First-principles data

r²SCAN run on Ag3F8 in P21/c finished: volume per atom = 13.6 Å3/atom [measured: volume = 13.71 Å³/atom (diffraction)]
r²SCAN run on ordered Ta1.5Nb1.5Ir11 in No. 146 finished: bulk elastic modulus = 347 GPa
r²SCAN run on Ta4B3 in Cmcm finished: volume per atom = 12.3 Å3/atom
r²SCAN run on α-LiAlH4 finished: volumetric mass density = 0.94 g/cc, formation energy ΔEcp relative to the most competing phases = 28 meV/atom, cohesive energy per atom = 2.62 eV per atom [measured: density = 0.917 g/cm³ (monoclinic), cohesive energy = 1472.7 kJ/mol (298 K)]